DFT results

We ran GGA-PBEsol on Ca2HfTiO6 in I4/m (at 1.5 GPa) and found that its mean atomic volume is 11.8 Å³/atom.
We ran HSE on Mn<sub>6</sub>NiBi<sub>2</sub> in P-62m ((10-10) in-plane biaxial strain of -3%) and found that its mean atomic volume is 19.5 Å³/atom.
When SnSTe in Pm (Pm order with 43% unlike pairs) is calculated with DFT-LDA, the calculated E<sub>gap</sub> is 0.00 eV.
We ran HSE on Mg2SnCdSe4 in C2/m and found that its calculated E<sub>gap</sub> is 0.81 eV.
We ran HSE on Mg<sub>3</sub>ZnSTeSe<sub>2</sub> in Amm2 and found that its calculated E<sub>gap</sub> is 1.84 eV.
We ran r2SCAN+rVV10 on HfZrPtSe<sub>6</sub> in Cm and found that its lattice parameter a is 14.15 Å, its lattice parameter b is 3.745 Å, its cell length c is 8.571 Å, its calculated density is 7.175 g/cm³, its mean nearest-neighbor separation is 2.579 Å and its conventional-cell β is 107.0 degrees.
When Cs₂RhCl₅ in P4/mmm is calculated with r²SCAN, the heat of formation is -1.57 eV/atom.
We ran rVV10+U+SOC on CoSi<sub>4</sub>O<sub>10</sub> in P4/ncc and found that its largest local magnetic moment (spin contribution) is 2.343 μ_B and its maximum absolute m<sub>orb</sub> over all atomic sites is 0.026 μ_B.
When TiNb<sub>2</sub>CoCu<sub>6</sub> in P4mm is calculated with AM05, the heat of formation is 0.03 eV/atom.
We ran DFT-LDA on PN<sub>2</sub>F<sub>5</sub> in Immm (remark: doubtful: it includes the strain energy of another functional's geometry) and found that its heat of formation is -2.02 eV/atom.
We ran r2SCAN+rVV10 on Ce<sub>2</sub>ZrO<sub>6</sub> in P-3m1 and found that its heat of formation is -3.80 eV/atom.
We ran PET-OMAD-S (machine-learned potential) on Hg2Mg2S3Te in Cm and found that its heat of formation is -0.67 eV/atom.
We ran HSE06+BSE on CdH12TeO9 in R3 (at 1.5 GPa) and found that its binding energy E<sub>b</sub> of the lowest-energy direct exciton is 1.705 eV, its energy of the first bright exciton is 4.330 eV and its 589 nm refractive index with excitonic contributions included is 1.737.
When Li<sub>2</sub>CaMgCl<sub>6</sub> in R3 is calculated with SevenNet-l3i5 (machine-learned potential), the bulk modulus B is 31 GPa.
When ZnO<sub>2</sub> in I4<sub>1</sub>/amd is calculated with DFT-LDA, the density of states within about 0.2 eV of the Fermi energy is 1.092 states/eV per atom.
We ran rev-vdW-DF2 on Sr<sub>2</sub>TeI<sub>2</sub> in P-3m1 and found that its lowest zone-centre optic mode frequency (negative when imaginary) is 44.96 cm-1, its lowest photon energy hν with α ≥ 10 μm⁻¹ is 3.243 eV, its R(589 nm) is 16.73 %, its RI at 589 nm is 2.384, its optical constant k at λ = 589 nm is 0.000 and its RI at 193 nm is 1.754.
We ran r2SCAN+D3(BJ) on Bi<sub>2</sub>O<sub>3</sub> in R3m and found that its mean atomic volume is 18.3 Å³/atom. When Bi2O3 (P-421c) is measured, the volume is 16.88 Å³/atom (diffraction).
When PbCdSTe in I-4m2 is calculated with v2-sregTM, the density of states within about 0.2 eV of the Fermi energy is 0.056 states/eV per atom.
When Sn3Ge7Si2 in Cm (-1% biaxial strain in the (010) plane) is calculated with r²SCAN, the density of states within about 0.4 eV of the Fermi energy is 0.077 states/eV per atom, the E(ε) − E(0) is 2.511 meV atom⁻¹ and the mean in-plane stress σ<sub>∥</sub> (positive = tensile) is -1.530 GPa.
When C<sub>6</sub>H<sub>4</sub>ClNO<sub>2</sub> in P-1 is calculated with r2SCAN+D3(BJ), the average electron effective mass is 1.53 m_e.
When Rb<sub>5</sub>CuBiSb in R3m is calculated with vdW-DF-cx, the calculated lowest direct band-gap energy E<sub>dir</sub> is 0.556 eV.
When CaRh<sub>3</sub>Si<sub>2</sub> in P6/mmm is calculated with r²SCAN, the density of states within about 0.2 eV of the Fermi energy is 0.277 states/eV per atom.
We ran SevenNet-0 (machine-learned potential) on Ti<sub>2</sub>Co<sub>5</sub>NiAl<sub>4</sub> in I4/mmm (ε_[001] = +1.5%, uniaxial) and found that its E(ε) − E(0) is 0.898 meV atom⁻¹ and its uniaxial stress (+ tensile, − compressive) is 1.498 GPa.
We ran PET-OMAD-S (machine-learned potential) on Ta2MoSi2C5 in P3m1 (P3m1 order with 0% unlike pairs) and found that its mean atomic volume is 12.2 Å³/atom.
We ran GGA-PBEsol on PtCoPb<sub>2</sub>O<sub>6</sub> in R-3 (remark: doubtful) and found that its mean atomic volume is 11.6 Å³/atom.
We ran PET-OMat-S (machine-learned potential) on Ti<sub>2</sub>Ir<sub>2</sub>Co<sub>2</sub>ZnGa in P-4m2 and found that its heat of formation is -0.60 eV/atom.
We ran rVV10 on C<sub>4</sub>Cl<sub>6</sub> in C2/m (pressurized to 3 GPa) and found that its mean atomic volume is 18.6 Å³/atom.
We ran mBEEF on Bi<sub>2</sub>Ir<sub>2</sub>O<sub>7</sub> in Fd-3m and found that its density of states within about 0.4 eV of the Fermi energy is 0.337 states/eV per atom.
When Ti<sub>2</sub>Fe<sub>2</sub>RhNiAl<sub>2</sub> in P-4m2 is calculated with PET-OMat-S (machine-learned potential), the mean atomic volume is 12.9 Å³/atom.
We ran optB86b-vdW on Cu2ZnSnS2Se2 in Fmm2 (remark: doubtful: it includes the strain energy of another functional's geometry) and found that its heat of formation is -0.45 eV/atom.
We ran PET-OMAD-S+D3(BJ) (machine-learned potential) on ZnS in P4<sub>2</sub>/mnm and found that its mean atomic volume is 19.6 Å³/atom. In the lab, ZnS (16-layer polytype, P63mc) shows a volume of 19.78 Å³/atom (diffraction).
We ran DFT-LDA on ordered ScTe<sub>0.5</sub>Se<sub>0.5</sub> in P4/mmm and found that its heat of formation is -1.41 eV/atom.